First-principles data

SiAs2S5 (C2), start: r²SCAN by G0W0@r2SCAN → smallest vertical quasi-particle gap at the G₀W₀ level with an r²SCAN reference 4.20 eV, minimum direct gap minus fundamental gap from G0W0 on top of r2SCAN 0.21 eV
MoH2S2 (P-6m2) by G0W0@r2SCAN → smallest vertical quasi-particle gap at the G₀W₀ level with an r²SCAN reference 2.31 eV, minimum direct gap minus fundamental gap from G0W0 on top of r2SCAN 0.19 eV
Th3Pt3Bi4 (I-43d), start: r²SCAN by G0W0@r2SCAN → smallest vertical quasi-particle gap at the G₀W₀ level with an r²SCAN reference 1.02 eV, minimum direct gap minus fundamental gap from G0W0 on top of r2SCAN 0.03 eV
BaSrO2 (P4/nmm) by G0W0@r2SCAN → smallest vertical quasi-particle gap at the G₀W₀ level with an r²SCAN reference 3.99 eV, minimum direct gap minus fundamental gap from G0W0 on top of r2SCAN 0.01 eV
Li2Al2SeS3 (Pc), start: r²SCAN by G0W0@r2SCAN → smallest vertical quasi-particle gap at the G₀W₀ level with an r²SCAN reference 5.95 eV, minimum direct gap minus fundamental gap from G0W0 on top of r2SCAN 0.03 eV
NaLiSiF6 (P321) by G0W0@r2SCAN → smallest vertical quasi-particle gap at the G₀W₀ level with an r²SCAN reference 13.66 eV, minimum direct gap minus fundamental gap from G0W0 on top of r2SCAN 0.00 eV
ScSBr (Pmmn) by G0W0@r2SCAN → smallest vertical quasi-particle gap at the G₀W₀ level with an r²SCAN reference 3.93 eV, minimum direct gap minus fundamental gap from G0W0 on top of r2SCAN 0.03 eV
Sr3In2P4 (Pnnm), start: r²SCAN by G0W0@r2SCAN → smallest vertical quasi-particle gap at the G₀W₀ level with an r²SCAN reference 1.52 eV, minimum direct gap minus fundamental gap from G0W0 on top of r2SCAN 0.00 eV
potassium tellurate (K2TeO4) (I4/mmm), start: r²SCAN by G0W0@r2SCAN → smallest vertical quasi-particle gap at the G₀W₀ level with an r²SCAN reference 4.60 eV, minimum direct gap minus fundamental gap from G0W0 on top of r2SCAN 0.72 eV
SnP2Se6 (C2) by G0W0@r2SCAN → smallest vertical quasi-particle gap at the G₀W₀ level with an r²SCAN reference 1.70 eV, minimum direct gap minus fundamental gap from G0W0 on top of r2SCAN 0.26 eV
tantalum dioxyfluoride (TaO2F) (P4/mmm), start: r²SCAN by G0W0@r2SCAN → smallest vertical quasi-particle gap at the G₀W₀ level with an r²SCAN reference 4.64 eV, minimum direct gap minus fundamental gap from G0W0 on top of r2SCAN 1.03 eV [lab value: TaO2F (perovskite-type with empty A site, Pm-3m): band gap = 4.1 eV (powder, diffuse reflectance)]
SrZr2SnS6 (P21/m), start: r²SCAN by G0W0@r2SCAN → smallest vertical quasi-particle gap at the G₀W₀ level with an r²SCAN reference 1.92 eV, minimum direct gap minus fundamental gap from G0W0 on top of r2SCAN 0.00 eV